When ordered W₀.₅Mo₁.₅N (No. 44) is calculated with LAK, the formation energy is -0.22 eV per atom.
We ran DFT (r2SCAN) on Tl₃MnF₆ (No. 148) and found that its magnetic moment is 0.40 μB per atom.
When Pt₃Al₇ (No. 229) (-2% isotropic strain within the (110) plane) is calculated with DFT (LDA), the computed band gap is 0.00 eV.
When L12 MnPd₃ (No. 221) is calculated with DFT (r2SCAN), the density of states within about 0.2 eV of the Fermi level is 0.763 states/eV per atom, the mean Fermi velocity is 4.244 10⁵ m/s, the spin polarisation near the Fermi level is -29.91 % and the largest spin moment on one atom is 4.098 μB. As measured, MnPd3 (long-period Cu3Au-type superlattice, I4/mmm) has an ordered moment of 4.1 μB (powder, for Mn, neutron diffraction).
We ran DFT (r2SCAN) on HgV2P4O14 (P-1) (-3% biaxial strain in the (010) plane) and found that its largest spin moment on one atom is 1.812 μB.
We ran PET-OMAD-S (machine-learned potential) on CoN (F-43m) (-3.6% uniaxial strain along [111]) and found that its energy relative to the unstrained cell is 4.761 meV/atom and its uniaxial stress, positive in tension is -4.980 GPa.
We ran DFT (PBEsol) on NiAuSn₈ (No. 21) (+3% isotropic strain within the (001) plane) (remark: doubtful) and found that its energy relative to the unstrained cell is 15.15 meV/atom.
We ran WC on MgScGaO₄ (No. 160) and found that its computed band gap is 3.21 eV.
We ran PBE+D3(BJ) on HfPtS₄ (No. 10) (-0.8% strain applied along the [001] axis) and found that its lattice constant a is 5.637 Å, its lattice constant b is 3.600 Å, its lattice constant c is 5.836 Å, its density is 7.043 g/cm³, its mean distance to the nearest neighbour is 2.445 Å and its shortest distance from Pt to its first shell of neighbours is 2.419 Å.
When AlGeSiO6 (P2) (on the lattice of GaGeSiO6) is calculated with LAK, the density of states within about 0.2 eV of the Fermi level is 0.749 states/eV per atom.
We ran vdW-DF-C09 on NaBa₂LaTi₄O₁₂ (No. 123) and found that its computed band gap is 1.74 eV.
When NaBiS2 (R-3m) (+0.8% biaxial strain in the (0001) plane) is calculated with DFT (PBE), the volume is 24.6 Å³ per atom.
We ran DFT (PBE) on titanium monosilicide (TiSi) (No. 65) (remark: without LO-TO splitting) and found that its highest zone-center phonon is 351 cm⁻¹.
We ran PBE+D3 on rhombohedral LaAlO3 (R-3c) (at 3 GPa) and found that its computed band gap is 3.82 eV. In the lab, LaAlO3 (perovskite, R-3c) at ambient pressure shows a band gap of 5.6 eV.
We ran PET-OMat-S (machine-learned potential) on AgIn₄AuSn₄ (No. 5) (+2.4% isotropic strain within the (010) plane) and found that its volume is 26.4 Å³ per atom.
We ran DFT (PBE) on PdCo (No. 164) (-1% isotropic strain within the (0001) plane) (remark: not the ground state) and found that its volume is 13.2 Å³ per atom.
When K₂NiP₂O₇ (No. 18) is calculated with PBE+U, the formation energy is -2.49 eV per atom.
When CoAgCu₂ (No. 25) (-1.6% strain applied along the [001] axis) is calculated with DFT (PBEsol), the lattice constant a is 2.575 Å, the lattice constant b is 4.254 Å, the lattice constant c is 4.559 Å, the density is 9.772 g/cm³, the mean distance to the nearest neighbour is 2.529 Å and the shortest distance from Co to its first shell of neighbours is 2.555 Å.
When FePd₃Cu₃Al (No. 115) is calculated with PET-OMat-S (machine-learned potential), the formation energy is -0.25 eV per atom.
When MoFeP (No. 62) (+1.5% strain applied along the [001] axis) is calculated with DFT (PBEsol), the lattice constant a is 5.829 Å, the lattice constant b is 3.616 Å, the lattice constant c is 6.759 Å, the density is 8.522 g/cm³, the mean distance to the nearest neighbour is 2.277 Å and the shortest distance from P to its first shell of neighbours is 2.198 Å.
We ran GFN1-xTB (tight binding) on 14H-carborundum (No. 156) (-3.6% biaxial strain in (0001), no Poisson relaxation) and found that its energy relative to the unstrained cell is 51.78 meV/atom and its mean in-plane stress, positive in tension is -21.96 GPa.
When ordered W₀.₅Mo₀.₅Se₂ (No. 187) (+3% isotropic strain within the (0001) plane) is calculated with GW (G0W0 from PBE) (remark: doubtful), the computed band gap is 0.90 eV. Experiment gives W0.5Mo0.5Se2 (monolayer, P63/mmc) an optical gap of 1.57 eV (monolayer, 300 K, photoluminescence).
When marcasite-type iron diphosphide (+4.5% biaxial strain in (001), no Poisson relaxation) is calculated with DFT (PBEsol) (remark: doubtful), the energy relative to the unstrained cell is 78.12 meV/atom.
We ran DFT (PBEsol) on ordered PbS₀.₅Se₀.₅ (No. 74) and found that its volume is 27.0 Å³ per atom.